Computed values

PBEsol predicts that ZnSnN$_{2}$ (zinc tin nitride) [R3m] has a density of 6.546 g/cm³, a mean distance to the nearest neighbour of 2.035 Å, a lattice constant a of 3.376 Å, a lattice constant c of 16.35 Å and a mean distance from the Sn site to its 4 nearest neighbours of 2.087 Å.
PBE predicts that a 2D sheet of Nb$_{2}$MoWS$_{8}$ (niobium molybdenum tungsten sulfide) has an ionization potential of 5.86 eV.
In the lab, unstrained InTe (Fm-3m) shows a volume of 29.22 Å³/atom (diffraction). PET-OMAD-S+D3(BJ) (machine-learned potential) predicts that InTe (indium telluride) [C2/m] (+1.5% (001) biaxial strain) (remark: doubtful: it relaxed to a cell whose proportions differ from the given one's by over 8%) has a volume of 27.9 Å³/atom.
r²SCAN gives Sn$_{3}$SiGe$_{4}$ [R3] (+1% (0001) biaxial strain) a lattice constant a of 10.39 Å, a lattice constant c of 6.399 Å, a density of 5.617 g/cm³, a mean distance to the nearest neighbour of 2.547 Å, a shortest distance from Si to its first shell of neighbours of 2.382 Å and a longest distance from Si to its first shell of neighbours of 2.588 Å.
Experimentally, unstrained SiC (P3m1) has a volume of 10.34 Å³/atom (diffraction). PBE predicts that 21R-SiC (-0.8% (0001) biaxial strain) has a volume of 10.3 Å³/atom.
PET-OMAD-S (machine-learned potential) predicts that ZnGePAs [R3m] (+1% (0001) biaxial strain) has an energy relative to the unstrained cell of 1.809 meV/atom and a mean in-plane stress, positive in tension of 1.355 GPa.
HSE03 gives SrCaTi$_{2}$O$_{6}$ (strontium calcium titanium oxide) [P4/mmm] a calculated smallest direct gap of 3.427 eV.
PBEsol predicts that SiSn [F$\bar{4}$3m] has a density of 4.532 g/cm³, a mean distance to the nearest neighbour of 2.595 Å, a lattice constant a of 5.992 Å and a shortest distance from Sn to another atom of 2.595 Å.